1. Mg2CdZnO4 (P3m1, No. 156): DFT-PBEsol (remark: doubtful) static relative permittivity 8.2
2. strontium chromium rhenium oxide (Fm-3m, No. 225), under biaxial strain of -0.5% in the (001) plane: DFT-PBE (remark: doubtful) magnetization M 0.10 μB/atom; vs measured: Sr2CrReO6 (Fm-3m): saturation moment per atom 0.129 μB (film, magnetometry)
3. NbWCo6 (P-6m2), spins ferromagnetic: DFT-PBE computed band-gap energy 0.00 eV
4. InGaSSe, isolated sheet, in-plane strain: +0.5%, biaxial: DFT-PBEsol direction-averaged hole mass mh (harmonic mean) 0.279 mₑ, E_strain 0.286 meV atom⁻¹, avg. in-plane σ2D (tension > 0) 0.410 N/m